M06-SX run on anorpiment (As2S3) finished: calculated band gap = 2.88 eV; vs experiment: As2S3 (amorphous): optical gap 2.4 eV (optical absorption and photoconductivity)
r²SCAN run on B7N5As2 (I-4m2), on the lattice of B7N5P2 finished: calculated band gap = 0.29 eV
GGA-PBEsol run on MgMnNi4Au2N2 (I4/mmm), -1% biaxial strain in the (100) plane (remark: not the ground state) finished: calculated band gap = 0.00 eV
vdW-DF-cx run on Pb2CdSnSe4 (R3m), +1.6% uniaxial strain along [0001] finished: calculated band gap = 0.36 eV
HSE run on zirconium carbide (Zr2C) (P-31m) finished: calculated band gap = 0.00 eV
HSE run on intermetallic ZrRh (Cmcm) finished: calculated band gap = 0.00 eV; vs experiment: ZrRh (phase not stated): band gap 0 eV (a metal, no gap)
r²SCAN run on intermetallic TiRhSn (P63/mmc), on the lattice of TiRhGe finished: calculated band gap = 0.00 eV
HSE12s run on tin silicide (SnSi3) (R-3m), -1.5% biaxial strain in the (0001) plane finished: calculated band gap = 0.44 eV
HISS+SOC run on zinc telluride (ZnTe) (R3m) finished: calculated band gap = 2.32 eV; vs experiment: ZnTe (F-43m): band gap 2.26 eV (bulk)
HSE run on gallium aluminum nitride (GaAl3N4) (R-3m), -2% biaxial strain in the (0001) plane finished: calculated band gap = 4.68 eV; vs experiment: Al0.75Ga0.25N (alloy, wurtzite, P63mc): band gap 5.25 eV (film, 300 K, deep-UV photoluminescence)
HSE run on In3AlP3As (Pmm2) finished: calculated band gap = 1.57 eV
LDA run on AgCuBi2S2Te2 (C2) finished: calculated band gap = 0.00 eV
vdW-DF3-opt1 run on CsRbAl2S4 (C2) finished: calculated band gap = 3.18 eV
HSE run on Li2LaBiSe2S2 (P2/m) finished: calculated band gap = 1.99 eV
vdW-DF-cx run on intermetallic Ta2NbIr (P4/mmm) finished: calculated band gap = 0.00 eV
HSE run on Na2CaSnSTe3 (Cm), +1% biaxial strain in the (100) plane finished: calculated band gap = 1.83 eV
optB88-vdW run on MgPb2I6 (C2/m), +1.5% uniaxial strain along [010] finished: calculated band gap = 2.47 eV
GGA-PBEsol run on Sn3GeSi2 (Imm2) finished: calculated band gap = 0.00 eV
SG4 run on RbAgSe (P4/nmm) finished: calculated band gap = 0.41 eV
HSE run on intermetallic HfZr3Au8 (Immm) finished: calculated band gap = 0.00 eV
GW (G0W0 from HSE06) run on W2CrSe4Te2 (P3m1), -3.6% uniaxial strain along [0001], other dimensions held (remark: not the ground state; doubtful: the differences between the cells may be largely numerical noise or rounding) finished: calculated band gap = 0.92 eV
HSE run on intermetallic CaPd2Sn (C2/m) finished: calculated band gap = 0.00 eV
HSE run on hafnium silicide (Hf3Si2) (P4/mbm), -0.5% biaxial strain in the (001) plane finished: calculated band gap = 0.00 eV
mBJ run on Sr2SiO4 (I4/mmm) finished: calculated band gap = 5.98 eV